First-principles data

When CdF2 (Fm-3m) at ambient pressure is measured, the electron mass is 0.4 m_e. r2SCAN predicts that fluorite cadmium(II) fluoride (at 3 GPa) has a m$_{e}$* of 0.40 m0. PBEsol gives Li2Se (Fm-3m) (on the lattice of Li2S) a m$_{e}$* of 0.34 m0. Experiment gives GaSb (F-43m) at ambient pressure an electron mass of 0.042 m_e (averaged). LDA gives gallium antimonide (at 1 GPa) (remark: doubtful: the gap is so narrow that the bands may be inverted) a m$_{e}$* of 0.02 m0. LDA predicts that half-Heusler GePdTi has a m$_{e}$* of 1.14 m0. PBE predicts that rhombohedral BeSe$_{2}$Zn (R3m) (+1.5% biaxial strain parallel to (0001), zero out-of-plane strain) has a m$_{e}$* of 0.16 m0. WC predicts that half-Heusler TiNiGe (F-43m) has a m$_{e}$* of 0.90 m0. LDA predicts that rhombohedral sodium indate (R$\bar{3}$m) has a m$_{e}$* of 0.27 m0. PBEsol predicts that cubic B$_{4}$PSb$_{3}$ (P$\bar{4}$3m) has a m$_{e}$* of 0.32 m0. PBEsol predicts that orthorhombic F$_{8}$MgZn$_{3}$ (Immm) has a m$_{e}$* of 0.46 m0. PBEsol+D3 predicts that CsCl-type CsBr (Pm-3m) (at 2 GPa) has a m$_{e}$* of 0.28 m0. PBEsol gives MgSe2 (Pa-3) (on the lattice of MgTe2) a m$_{e}$* of 0.62 m0. As measured, unstrained InP (F-43m) has an electron mass of 0.077 m_e (conductivity). GLLB-SC predicts that indium(III) phosphide ((001) biaxial strain, ε = +1.5%) has a m$_{e}$* of 0.08 m0. PBE+D3(BJ) predicts that CdCl2-type CdBr2 (R-3m) (+1.5% uniaxial strain along [11-20]) has a m$_{e}$* of 0.27 m0. PBEsol gives tetragonal Al$_{3}$InP$_{4}$ (P$\bar{4}$m2) (remark: doubtful) a m$_{e}$* of 0.32 m0. As measured, BaSnO3 (cubic perovskite, Pm-3m) has an electron mass of 0.19 m_e (film, 1.6e+19 carriers per cm³, at or below this carrier density). PBEsol predicts that cubic BaSnO3 (Pm-3m) has a m$_{e}$* of 0.15 m0. In the lab, unstrained ZnO (P63mc) shows an electron mass of 0.24 m_e (298 K). WC predicts that cubic zinc(II) oxide (F$\bar{4}$3m) (+2% biaxial strain parallel to (001), zero out-of-plane strain) has a m$_{e}$* of 0.11 m0. LDA gives Rb3NaBr4 (Pm-3m) a m$_{e}$* of 0.36 m0. PBE+D3 predicts that Al2PSb (P-4m2) (+0.75% uniaxial strain along [001]) (remark: doubtful) has a m$_{e}$* of 0.21 m0. GLLB-SC predicts that wurtzite SiGe (P63mc) (-0.8% biaxial strain in the (0001) plane) (remark: doubtful) has a m$_{e}$* of 0.27 m0. PBEsol predicts that zinc-blende BeS (F-43m) (+2.4% uniaxial strain along [111], other dimensions held) has a m$_{e}$* of 0.36 m0. PBEsol gives scheelite strontium tungstate (I4$_{1}$/a) a m$_{e}$* of 2.92 m0. PBEsol predicts that cubic CdMg$_{3}$Te$_{4}$ (P$\bar{4}$3m) has a m$_{e}$* of 0.15 m0. WC predicts that tetragonal Lu$_{2}$O$_{8}$PV (I$\bar{4}$m2) has a m$_{e}$* of 1.69 m0. PBEsol predicts that half-Heusler TiCoSb (F-43m) (-1.2% biaxial strain in the (001) plane) (remark: doubtful) has a m$_{e}$* of 2.05 m0. optB88-vdW gives hexagonal NaNbS$_{2}$ (P6$_{3}$/mmc) ([0001] axis strained uniaxially by -1.5%) a m$_{e}$* of 0.59 m0. Experiment gives unstrained Cu2O (cuprite, Pn-3m) an electron mass of 0.99 m_e. PBEsol predicts that cuprite copper(I) oxide (-1.5% biaxial strain parallel to (001), zero out-of-plane strain) has a m$_{e}$* of 0.96 m0. SCAN predicts that trigonal AlO$_{3}$Y (P3m1) has a m$_{e}$* of 0.41 m0. PBEsol gives rhombohedral AsB$_{2}$Sb (R3m) (at 4 GPa) a m$_{e}$* of 0.30 m0. r²SCAN+D4 predicts that orthorhombic AlAsInP (Pmm2) ((001) biaxial strain, ε = -1%) has a m$_{e}$* of 0.30 m0. GLLB-SC predicts that spinel MgRh2O4 (Fd-3m) has a m$_{e}$* of 0.76 m0. PBE+D3(BJ) gives Al2PAs (P-4m2) (-1% biaxial strain in the (001) plane) a m$_{e}$* of 0.30 m0. PBEsol predicts that cubic boron arsenide (F$\bar{4}$3m) (+2.4% biaxial strain parallel to (111), zero out-of-plane strain) has a m$_{e}$* of 0.31 m0.